Simulation summary

compound & space group & system & method & remark & result & experimental value \\
\hline
hexagonal Ni13Y3B2 & P6/mmm & +0.5% (0001) biaxial strain & CHGNet 0.3.0 (machine-learned potential) & - & volume 12.9 Å³/atom & - \\
rock salt niobium carbide & Fm-3m & +2.25% (001) biaxial strain & PET-OMat-S (machine-learned potential) & - & lowest optical phonon at the zone centre (negative if imaginary) 413.6 cm⁻¹ & - \\
zinc blende gallium nitride & - & - & DFT (LDA) & - & shear modulus (Hill average) 111.0 GPa; Young's modulus (Hill average) 281.6 GPa; elastic constant C11 287.8 GPa; elastic constant C12 159.2 GPa; elastic constant C44 160.1 GPa & C11 = 285 GPa (4.7 K, picosecond acoustics); GaN (F-43m): Young's modulus = 293 GPa (film, Berkovich nanoindentation), C12 = 149 GPa (film, 515 nm, 295 K, surface Brillouin scattering), C44 = 157.7 GPa (film, 515 nm, 295 K, surface Brillouin scattering); GaN (P63mc): shear modulus = 118 GPa \\
trigonal BiCuS2 & P3m1 & - & DFT (PBE) & - & volume 24.3 Å³/atom & BiCuS2 (Pnma): volume = 21.85 Å³/atom (diffraction) \\
tetragonal AlPt & P4/mmm & - & MACE-MPA-0 (machine-learned potential) & - & volume 14.7 Å³/atom & - \\
cubic sodium & Im-3m & pressure: 2 GPa & DFT (PBE) & doubtful & volume 31.1 Å³/atom & Na (Im-3m) at ambient pressure: volume = 37.71 Å³/atom (5 K, diffraction) \\
rhombohedral AlLaSc2O6 & R3 & pressure: 6 GPa & DFT (PBE) & - & hole mass (harmonic mean over directions) 2.003 m_e & - \\
trigonal Zn2Pb2S3Se & P3m1 & - & BLYP & - & hole mass (harmonic mean over directions) 0.909 m_e & - \\
trigonal Nb2Ta3HfN6 & P3m1 & - & MACE-MPA-0 (machine-learned potential) & - & volume 11.1 Å³/atom & - \\
cubic Laves phase SrPd2 & Fd-3m & - & PET-OMat-S (machine-learned potential) & without LO-TO splitting & highest zone-center phonon frequency 198 cm-1 & - \\
trigonal NbTiBa2Te6 & P-3m1 & - & DFT (PBEsol) & doubtful & density of states at the Fermi level 0.461 states/eV per atom & - \\
rhombohedral RuBiO3 & R3c & -0.8% (0001) biaxial strain & DFT (PBE) & - & lattice constant a 5.750 Å; lattice constant c 12.89 Å; density 9.667 g/cm³; mean distance to the nearest neighbour 2.123 Å; shortest distance from O to its first shell of neighbours 2.061 Å; longest distance from O to its first shell of neighbours 2.070 Å & - \\
cubic CdLi6Cl8 & Fm-3m & - & rSCAN & doubtful & hole mass (harmonic mean over directions) 1.287 m_e & - \\
cubic SnTiSr2O6 & Fm-3m & at the lattice parameters of Ba2TiSnO6 & DFT (PBE) & - & static dielectric constant 129.7 & - \\
hexagonal molybdenum monoarsenide & P63/mmc & - & DFT (PBEsol) & - & density of states within about 0.2 eV of the Fermi level 0.509 states/eV per atom; mean Fermi velocity 5.193 10⁵ m/s & - \\
orthorhombic Bi2Te & Cmce & pressure: 6 GPa & DFT (PBEsol) & - & lattice constant a 4.460 Å; lattice constant b 13.37 Å; lattice constant c 11.59 Å; density 10.49 g/cm³; mean distance to the nearest neighbour 2.971 Å; mean distance from the Bi site to its 9 nearest neighbours 3.322 Å & - \\
BiSb5Te9 & - & ultrathin sheet, uniaxial strain of +1% in the sheet plane, transverse to the shortest primitive vector & DFT (PBE) & - & hole mass (harmonic mean over directions) 0.678 m_e; energy relative to the unstrained cell 0.549 meV/atom; uniaxial stress, positive in tension 0.540 N/m & - \\
tetragonal NiCu2O3 & P42/mmc & - & MS2 & - & density of states within about 0.4 eV of the Fermi level 0.618 states/eV per atom & - \\
cubic titanium dioxide & Fd-3m & +2.25% biaxial strain in (001), no Poisson relaxation & Buckingham (force field) & - & energy relative to the unstrained cell 12.53 meV/atom; mean in-plane stress, positive in tension 3.345 GPa & - \\
rhombohedral InAlCO & R3m & pressure: 20 GPa & PET-MAD-S 1.6 (machine-learned potential) & - & volume 12.4 Å³/atom & - \\
hexagonal-diamond Ge & P63/mmc & - & DFT (PBE) & - & bulk modulus 58 GPa & Ge (Fd-3m): bulk modulus = 77.2 GPa \\
KLaRu2O6 & I-42m & -0.75% biaxial strain in the (001) plane & LAK & - & net magnetic moment 0.40 μB/atom & - \\
Pt3S3Te2Se & - & ultrathin sheet, biaxial in-plane strain ε = +2% & hybrid DFT (HSE06) & doubtful & ionization energy 5.52 eV & - \\
CdCl2-type cadmium bromide & - & - & SevenNet-0+D3(BJ) (machine-learned potential) & - & volume 29.2 Å³/atom & - \\